How well do first-principles methods describe CsBe2(BO3)F2 (R32)?

### Band gap
| source | value | notes |
|---|---|---|
| expt. | 8.23 eV | optical gap, UV absorption edge |
| r2SCAN+rVV10 | 6.67 eV | calculated |
| mBJ | 9.43 eV | calculated |
| r2SCAN meta-GGA | 6.67 eV | calculated |
| DFT (PBEsol) | 6.06 eV | calculated |
| AM05 | 6.28 eV | calculated |
| DD-r2SCANH with spin-orbit coupling | 10.62 eV | calculated |
| HSE06@PBE | 7.92 eV | calculated |
| DFT (PBE) | 5.94 eV | calculated |
| GW (G0W0 from r2SCAN) | 9.64 eV | calculated |
| GLLB-SC | 10.68 eV | calculated |
| HSE06 hybrid DFT | 7.82 eV | calculated |
| GW (G0W0 from PBE) | 8.70 eV | calculated |
| r2SCAN+D3(BJ) | 6.86 eV | calculated |
| DFT-LDA | 5.67 eV | calculated |